With DFT-r2SCAN, we obtain for Sn<sub>3</sub>Ca<sub>2</sub>O<sub>8</sub> (space group No. 12) a cell volume per atom of 13.9 Å³/atom.
With DFT-HSE06, we obtain for ZnNa<sub>2</sub>GeO<sub>4</sub> (space group No. 7) a calculated lowest direct bandgap of 4.65 eV and a calculated band gap with SOC of 4.60 eV.
With DFT-r2SCAN, we obtain for Bi<sub>4</sub>B<sub>6</sub>O<sub>15</sub> (space group No. 15) a mass density of 7.35 g/cc, a ΔE vs. competing phases of 1 meV/atom and a cohesive energy per atom of 5.67 eV per atom.
With r2SCAN+rVV10, we obtain for AgSbTe (space group No. 12) a mass density of 7.10 g/cc, a ΔE vs. competing phases of 50 meV/atom, a cohesive energy per atom of 2.85 eV per atom and a N(E<sub>F</sub>) of 0.21 per eV per atom.
Calculations on Nb<sub>2</sub>ScB<sub>6</sub> (space group No. 191) with r2SCAN+rVV10 yield an E<sub>form</sub> of -0.90 eV per atom.
Calculations on calcium-ferrite-type Ga<sub>2</sub>CaO<sub>4</sub> with r2SCAN+rVV10 yield a rigidity modulus of 106 GPa and a Young modulus of 269 GPa.
Calculations on Fe<sub>3</sub>Th<sub>2</sub>B<sub>6</sub> (space group No. 65) with DFT-r2SCAN yield a cell volume per atom of 11.6 Å³/atom.
Calculations on Al<sub>8</sub>Cr<sub>4</sub>Ho (space group No. 139) with DFT-r2SCAN yield a compression modulus of 98 GPa.
Calculations on TmPt3 (space group Pm-3m) with DFT-r2SCAN yield an E<sub>form</sub> of -1.16 eV per atom. Experiment gives TmPt3 (Pm-3m) a formation enthalpy of -364 kJ/mol, or -0.944 eV per atom (give or take 0.022, by direct synthesis calorimetry).
Calculations on Ca3Fe2O7 (space group Cmc21) with DFT-r2SCAN yield an E<sub>form</sub> of -2.43 eV per atom.
Calculations on a neutral missing O atom in olivine-type MnCaGeO<sub>4</sub> (in the oxygen-rich limit) with r2SCAN+U yield an energy of formation of 3.96 eV.
Calculations on Hf<sub>6</sub>ZnN<sub>3</sub> (space group No. 11) with DFT-r2SCAN yield a surface energy for the energetically favored orientation and termination of 1.67 J m⁻² and a Φ (lowest-energy face, lowest-energy termination) of 4.16 eV.
Calculations on a (10-11) slab of FeMn<sub>3</sub>Si<sub>4</sub> (space group No. 146) with DFT-r2SCAN yield an energy of oxygen adsorption with the regularized-restored SCAN (r²SCAN) functional of -0.767 eV.
With EOM-CCSD, we obtain for CaSrS<sub>2</sub> (space group No. 123) an EOM-CCSD average energy of the F-centre absorption band of 3.13 eV, a lowest F-center absorption energy (EOM-CCSD) of 2.94 eV and a F-centre absorption band splitting by equation-of-motion CCSD of 0.56 eV.
Calculations on a (102) slab of Cd<sub>4</sub>TeS<sub>3</sub> (space group No. 121) with r2SCAN+rVV10 yield an E<sub>vac</sub> − E<sub>VBM</sub> of 5.99 eV.
Calculations on Cd31Be8IrTe40 (space group P1) with r2SCAN+rVV10 yield a cell volume per atom of 31.5 Å³/atom.
Calculations on Cd<sub>3</sub>HgTe<sub>4</sub> (space group No. 121) with r2SCAN+rVV10 yield a rigidity modulus of 14 GPa and a Young modulus of 37 GPa.
With DFT-r2SCAN, we obtain for a (100) slab of V<sub>8</sub>C<sub>7</sub> (space group No. 212) an electron work function of 4.13 eV.
Calculations on In<sub>6</sub>Ca<sub>4</sub>O<sub>13</sub> (space group No. 45) with DFT-HSE06 yield a calculated E<sub>gap</sub> of 2.10 eV.
With DFT-r2SCAN, we obtain for Tm9Fe10Ge10 (space group Immm) a cell volume per atom of 17.4 Å³/atom. In experiments on Tm9Fe10Ge10 (Immm), the volume is 17.19 Å³/atom (diffraction).
Calculations on AgZnGaS3 (space group Cm) with DFT-HSE06 yield a calculated E<sub>gap</sub> of 1.98 eV.
With r2SCAN+rVV10, we obtain for Mo3Zn2N (space group P4132) a compression modulus of 249 GPa.
Calculations on Zr<sub>16</sub>MgAs<sub>15</sub> (space group No. 229) with DFT-r2SCAN yield a compression modulus of 120 GPa.
Calculations on InBi<sub>3</sub>S<sub>6</sub> (space group No. 160) with DFT-HSE06 yield a calculated E<sub>gap</sub> of 1.34 eV.